When cubic Hf₃SnO₈ (P4̄3m) is calculated with HSE06@PBE, the computed width of the largest electronic gap close to EF is 5.498 eV and the computed ε(lowest unoccupied) − ε(highest occupied) is 5.498 eV. When nickel incorporated on the silver sublattice (NiAg) (site 2 of 3) in monoclinic LiAg₂Br₃ (P2/m) (1 in 8) is calculated with HSE03 (remark: doubtful: the step to a band edge, which was taken from another method's bands, may not hold here), the computed width of the largest electronic gap close to EF is 0.758 eV and the computed ε(lowest unoccupied) − ε(highest occupied) is 0.758 eV. We ran HSE06@PBE on neutral antisite magnesium on the lead sublattice (MgPb) in tetragonal MgPbO₂ (P4/nmm) (32-atom cell) and found that its computed width of the largest electronic gap close to EF is 3.129 eV and its computed ε(lowest unoccupied) − ε(highest occupied) is 3.129 eV. As measured, Mg0.5Zn0.5O (alloy) has a band gap of 4.5 eV (film, metastable solid solution). When the neutral oxygen vacancy (VO) (next to 1 Mg and 3 Zn) in rhombohedral MgZnO₂ (R3m) (under +3% of biaxial strain in the (0001) plane ({111} on the underlying cubic axes), 28-atom cell) is calculated with PBE, the computed width of the largest electronic gap close to EF is 1.640 eV and the computed ε(lowest unoccupied) − ε(highest occupied) is 1.640 eV. When sulfur incorporated on the nitrogen sublattice (SN) (site 1 of 4) in monoclinic Mg₂GeSiN₄ (Pc) (1 in 16) is calculated with LDA, the computed width of the largest electronic gap close to EF is 2.630 eV and the computed ε(lowest unoccupied) − ε(highest occupied) is 0.000 eV. When a neutral Te vacancy (site 2 of 4) in WSeTe (Cm) (24-atom cell) is calculated with rVV10, the computed width of the largest electronic gap close to EF is 0.260 eV and the computed ε(lowest unoccupied) − ε(highest occupied) is 0.260 eV. In the lab, undoped LiCl (Fm-3m) shows a band gap of 9.4 eV. When a neutral Xe interstitial in LiCl (Immm) (under -2% of biaxial strain in the (110) plane, 32-atom cell) is calculated with PBEsol, the computed width of the largest electronic gap close to EF is 4.909 eV and the computed ε(lowest unoccupied) − ε(highest occupied) is 4.909 eV. When tetragonal Sc₂MnSe₄ (I4₁/amd) is calculated with RPBE, the computed width of the largest electronic gap close to EF is 0.386 eV and the computed ε(lowest unoccupied) − ε(highest occupied) is 0.386 eV.